Simulation summary

zinc-blende copper(I) chloride, ε_biax = -1.5% in the (110) plane / GFN1-xTB (tight binding) (remark: without LO-TO splitting) / highest zone-center phonon frequency 225 cm-1; vs experiment: unstrained CuCl (F-43m): highest zone-centre phonon 166 cm⁻¹ (4.2 K, inelastic neutron scattering)
B6AsSb5 [Cm] / MACE-MPA-0 (machine-learned potential) (remark: without LO-TO splitting) / highest zone-center phonon frequency 487 cm-1
B2 AlRu [Pm-3m], -2% uniaxial strain along [111] / DFT (LDA) (remark: without LO-TO splitting) / highest zone-center phonon frequency 352 cm-1
Ir-Rh-Al compound IrRhAl2 [P4/mmm], biaxially strained by +2% in the (001) plane, cell otherwise fixed / PET-OMat-S (machine-learned potential) (remark: without LO-TO splitting) / highest zone-center phonon frequency 379 cm-1
Sn2STe [P4/mmm], at 0.5 GPa / DFT-PBE (remark: without LO-TO splitting) / highest zone-center phonon frequency 100 cm-1
rock-salt indium nitride, -0.8% [001] uniaxial strain / DFT-PBE (remark: without LO-TO splitting) / highest zone-center phonon frequency 281 cm-1; vs experiment: InN (F-43m): highest zone-centre phonon 457 cm⁻¹ (film, Raman scattering)
1T-platinum diselenide [P-3m1] / vdW-DF-C09 (remark: without LO-TO splitting) / highest zone-center phonon frequency 219 cm-1
Cd2ZnTe3 (cadmium zinc telluride) [Imm2] / bond-order (force field) (remark: without LO-TO splitting) / highest zone-center phonon frequency 233 cm-1
CdHgSe2 [P3m1] / DFT-PBEsol (remark: without LO-TO splitting) / highest zone-center phonon frequency 181 cm-1
Mn-Co-Pd-Ni compound MnCoPdNi [Pmmm] / DFT-PBEsol (remark: without LO-TO splitting) / highest zone-center phonon frequency 273 cm-1
δ-WN [P-6m2], -1% biaxial strain in the (0001) plane / PET-MAD-S 1.6 (machine-learned potential) (remark: without LO-TO splitting) / highest zone-center phonon frequency 455 cm-1
NaPbZrNbO6 [F-43m] / SevenNet-0 (machine-learned potential) (remark: without LO-TO splitting) / highest zone-center phonon frequency 825 cm-1
rock-salt titanium nitride [Fm-3m], pressurized to 6 GPa / DFT (LDA) (remark: without LO-TO splitting) / highest zone-center phonon frequency 574 cm-1
EuTe (europium telluride) [Fm-3m] / DFT-PBEsol (remark: without LO-TO splitting) / highest zone-center phonon frequency 125 cm-1; vs experiment: EuTe (Fm-3m): highest zone-centre phonon 109.5 cm⁻¹ (film, 5 K, far-infrared transmission)
InBi (indium bismuthide) [P4/nmm], +1.2% [001] uniaxial strain / DFT-PBE (remark: without LO-TO splitting) / highest zone-center phonon frequency 116 cm-1
Pb2ZrNbO6 (lead zirconium niobium oxide) [P4/mmm] / SevenNet-l3i5 (machine-learned potential) (remark: without LO-TO splitting) / highest zone-center phonon frequency 619 cm-1
LaLuO3 (lanthanum lutetium oxide) [P3m1], +1.5% [11-20] uniaxial strain / DFT-PBEsol (remark: without LO-TO splitting) / highest zone-center phonon frequency 528 cm-1
alpha-nickel(II) sulfide, ε_biax = -2.4% in the (0001) plane / DFT (LDA) (remark: without LO-TO splitting) / highest zone-center phonon frequency 315 cm-1; vs experiment: unstrained NiS (R3m): highest zone-centre phonon 370 cm⁻¹ (Raman)
NaCuS (sodium copper sulfide) [P4/nmm], ε_biax = +3% in the (001) plane / DFT-r2SCAN (remark: without LO-TO splitting) / highest zone-center phonon frequency 265 cm-1
SnGeSi6 [P-42m], at 2 GPa / GFN1-xTB (tight binding) (remark: without LO-TO splitting) / highest zone-center phonon frequency 464 cm-1
wurtzite AlN [P63mc] / DFT-PBE (remark: without LO-TO splitting) / highest zone-center phonon frequency 708 cm-1; vs experiment: AlN (F-43m): highest zone-centre phonon 646 cm⁻¹ (film, infrared spectroscopic ellipsometry)
Li-Mg compound LiMg7 [P-6m2] / MEAM (force field) (remark: without LO-TO splitting) / highest zone-center phonon frequency 246 cm-1
SnSe (tin selenide), ultrathin sheet, biaxially strained in plane by +4.8% / SevenNet-0 (machine-learned potential) (remark: without LO-TO splitting) / highest zone-center phonon frequency 167 cm-1
BSb (boron antimonide) [P3m1] / DFT (LDA) (remark: without LO-TO splitting) / highest zone-center phonon frequency 572 cm-1
cubic strontium molybdate(IV) [Pm-3m] / PBEsol+U (remark: without LO-TO splitting) / highest zone-center phonon frequency 655 cm-1
rock-salt KCl [Fm-3m], at 2 GPa / DFT-r2SCAN (remark: without LO-TO splitting) / highest zone-center phonon frequency 176 cm-1; vs experiment: KCl (Fm-3m) at ambient pressure: highest zone-centre phonon 145.4 cm⁻¹
MoFeNi [P3m1] / EAM (force field) (remark: without LO-TO splitting) / highest zone-center phonon frequency 223 cm-1
Ca3W2O9 (calcium tungsten oxide) [R-3c] / MACE-MPA-0 (machine-learned potential) (remark: without LO-TO splitting) / highest zone-center phonon frequency 815 cm-1
GeCdZn4O6 [Cm] / SevenNet-l3i5 (machine-learned potential) (remark: without LO-TO splitting) / highest zone-center phonon frequency 542 cm-1
MgC2 (magnesium acetylide) [C2/c] / PET-OMAD-S+D3(BJ) (machine-learned potential) (remark: without LO-TO splitting) / highest zone-center phonon frequency 1892 cm-1
C15 CaPd2 / DFT-PBEsol (remark: without LO-TO splitting) / highest zone-center phonon frequency 258 cm-1
Zr-Ni-Co compound Zr2NiCo3 [R-3m] / EAM (force field) (remark: without LO-TO splitting) / highest zone-center phonon frequency 378 cm-1